Calculations on Sn2SbTe2 (R3m, No. 160) (temperature: 300, bands: hse06, carriers: electrons, doping: 19) with AMSET without the carriers' screening of phonons (r2SCAN's bands fitted to HSE06's, with spin-orbit coupling) yield an electron mobility at 300 K (AMSET) of 595 cm²/Vs, an AMSET-calculated n-type mobility at 300 K along the axis with the second-highest mobility of 602 cm²/Vs, a relative contribution of polar optical phonons to electron scattering in the pure crystal at 300 K of 71 %, a polar optical phonon scattering rate of electrons in the pure crystal at 300 K of 13.6 per ps, a μn from AMSET at 300 K and 10¹⁹ electrons/cm³ of 551 cm²/Vs and a σ (AMSET, ne = 10¹⁹ cm⁻³, T = 300 K) of 885 S/cm. Calculations on TiSn3O8 (Pc, No. 7) with r2SCAN yield a bulk elastic modulus of 195 GPa. With r2SCAN+rVV10, we obtain for MgGaAlSiN4 (I-4, No. 82) a formation energy per atom of -1.27 eV atom⁻¹. With HSE06, we obtain for AlGeTe (R-3m) a computed band gap of 1.26 eV. With HSE06, we obtain for ZnGa2GeP4 (I-42m, No. 121) a computed band gap of 2.04 eV. With r2SCAN+U, we obtain for Tl2Ni2O7 (Fd-3m, No. 227) a formation energy ΔEcp relative to the most competing phases of 66 meV atom⁻¹. With a Pourbaix diagram (r2SCAN, with tabulated energies of ions and oxides), we obtain for LiCa3La3Mg6Au8Te6 (P4/nmm) (pH: 7) a ΔG_pbx (pH 7, 1.23 V) of 3.25 eV atom⁻¹, a fraction of atoms, not counting oxygen and hydrogen, that pass into solution or the gas phase at pH 7 and a potential of 1.23 V of 54 % and a V(O-containing solid products)/V(parent) at pH 7, E = 1.23 V of 0.3. With r2SCAN, we obtain for KSrBiTeO6 (Pc, No. 7) a net magnetization of 0.00 μB/atom. With r2SCAN+U, we obtain for SrBiFeTiO6 (Pc, No. 7) a formation energy per atom of -2.47 eV atom⁻¹. With r2SCAN+U, we obtain for KNi2CoO6 (Cmcm, No. 63) a shear modulus G of 40 GPa and a modulus of elasticity in tension of 103 GPa. With r2SCAN+U, we obtain for VO(SO4) (C2) a volume per atom of 11.2 Å^3/atom. When VO(SO4) (Pnma) is measured, the volume is 11.70 Å³/atom (292 K, diffraction). With r2SCAN, we obtain for Lu4Sc9Si2S11 (P-1, No. 2) a shear modulus G of 61 GPa and a modulus of elasticity in tension of 150 GPa.